Calculated properties

compound  symmetry  case  method  remark  result  experiment
YRuP  P-62m  neutral P vacancy (next to 3 Ru and 6 Y), 27-atom cell  DFT (r2SCAN)  -  average outward displacement of the defect's nearest neighbors 0.008 Å; largest displacement of a host atom 0.181 Å  -
antifluorite K2ReBr6  Fm-3m  -  DFT (r2SCAN)  not the ground state  net spin moment 0.33 μB per atom  -
Pd  -  -  LAK  -  density of states within about 0.4 eV of the Fermi energy 1.893 states/eV per atom  -
MnTa₂S₆  No. 12  2D form, 1-layer  HSEsol  -  net spin moment 0.11 μB per atom  -
D022 NbAl3  I4/mmm  Rh substituting for Al (site 2 of 2), 1 in 27  DFT (r2SCAN)  -  lattice parameter a 3.819 Å; c-axis length 8.661 Å; ⟨d⟩ from the doped site to its 12 NNs 2.766 Å; relative change in volume per atom 0.145 %  -
Ir₂InGa  No. 123  (110)-oriented surface, 8.4 Å slab  HSE12s+SOC  doubtful: it includes the strain energy of another functional's geometry  specific surface energy 1.80 J m-2  -
Y2RuNi  P4/mmm  (110) surface, 9.5 Å film  DFT (LDA)  doubtful  density of states within about 0.2 eV of the Fermi energy 0.798 states/eV per atom  -
TiVGe  P4/nmm  -  MVS  -  density of states within about 0.2 eV of the Fermi energy 0.535 states/eV per atom  -
Ag9ZnAl2  P4/mmm  Pd substituting for Ag (site 3 of 4), 1 in 18  DFT (r2SCAN)  -  ⟨d⟩ from the doped site to its 12 NNs 2.846 Å; relative change in volume per atom -0.918 %  -
TaCo3  I4/mmm  -  HSE12s  -  calculated electronic band gap 0.00 eV  -
Pd7Ag2  -  (10-11) film, about 11 Å thick ({311} on the underlying cubic axes)  hybrid DFT (HSE06)  -  electron work function 4.74 eV  -
PdGeBi  No. 12  (100)-oriented surface, 8.8 Å slab  DFT (r2SCAN)  -  specific surface energy 0.50 J m-2  -
TiV₂Si₆  No. 21  (001)-oriented surface, 19.1 Å slab  DFT (r2SCAN)  -  electron work function 4.22 eV  -
Sc₃RuAl₂  No. 123  neutral Sc-on-Ru antisite defect, 24-atom supercell, elemental reference states  PET-OMat-S (machine-learned potential)  -  formation enthalpy 2.24 eV  -
Ba₂ZrTiO₆  No. 99  Nb substituting for Zr, 1 out of 4  hybrid DFT (HSE06)  -  calculated maximum gap around the Fermi energy 3.656 eV; calculated HOMO-LUMO energy gap ΔEHL 0.000 eV  undoped Ba2ZrTiO6 (alloy, Pm-3m): band gap 3.3 eV (diffuse reflectance)
Al₃NP₂  No. 156  neutral Al vacancy (site 6 of 6), 48-atom simulation cell  DFT (r2SCAN)  -  average outward displacement of the defect's nearest neighbors 0.212 Å; largest displacement of a host atom 0.451 Å  -
ScHfCu  No. 129  (100)-oriented surface, 7.8 Å slab  DFT (r2SCAN)  -  density of states within about 0.2 eV of the Fermi energy 1.189 states/eV per atom  -
Pt₂SnSb₃  No. 6  neutral Pt vacancy (next to 5 Sb and 1 Sn), 24-atom simulation cell  HSE12s  -  density of states within about 0.4 eV of the Fermi energy 0.313 states/eV per atom  -
MgZr  No. 129  (101)-oriented surface, 8.7 Å slab  vdW-DF3-opt1  doubtful: it includes the strain energy of another functional's geometry  specific surface energy 1.38 J m-2  -
Sr₄AsPClBr  No. 10  -  DFT (r2SCAN)  -  mean atomic volume 31.7 Å³ per atom  -
YbZn2As2  P-3m1  (11-20) surface, 4.1 Å film  PET-OMat-S (machine-learned potential)  -  specific surface energy 0.63 J m-2  -
PtNi3  R-3m  (11-20) surface, 6.5 Å film  MEAM (force field)  -  specific surface energy 1.92 J m-2  -
Ra2VNbO6  I4/mmm  La substituting for Ra, 1 in 6  DFT (PBEsol)  not the ground state  density of states within about 0.4 eV of the Fermi energy 0.327 states/eV per atom; spin polarisation near the Fermi level 54.53 %; total spin moment ms of the cell 6.253 μB; maximum local spin moment 1.480 μB  -
MgY₂GeO₆  No. 148  (11-20)-oriented surface, 8.1 Å slab  DFT (PBEsol)  -  ionization potential 6.34 eV  -
YZrZn  No. 63  neutral interstitial Zr, 36-atom simulation cell  DFT (r2SCAN)  -  largest displacement of a host atom 3.220 Å  -
Ta₂MnSe₄  No. 2  Fe substituting for Mn, 1 out of 4  HISS  -  total spin moment ms of the cell 0.963 μB; maximum local spin moment 4.434 μB  -
Ba₃Ru₂BiO₉  No. 164  -  optB88-vdW  -  density of states within about 0.4 eV of the Fermi energy 0.586 states/eV per atom  -
La₉Al₃N₂  No. 164  -  DFT (r2SCAN)  -  lattice parameter a 7.186 Å; c-axis length 8.824 Å  -
CoCu₃Al₆  No. 156  (11-20)-oriented surface, 6.1 Å slab  DFT (r2SCAN)  -  electron work function 4.67 eV  -
K₄Pt₂Te₃Se  No. 8  -  PET-OMAD-S (machine-learned potential)  -  mean atomic volume 30.5 Å³ per atom  -
LaYOs₄  No. 216  neutral La vacancy, 48-atom simulation cell  DFT (PBEsol)  -  density of states within about 0.4 eV of the Fermi energy 1.134 states/eV per atom  -
BiInTe₃  No. 2  neutral Bi vacancy, 30-atom supercell, elemental reference states  r2SCAN+rVV10  doubtful: it includes the strain energy of another functional's geometry  formation enthalpy 1.40 eV  -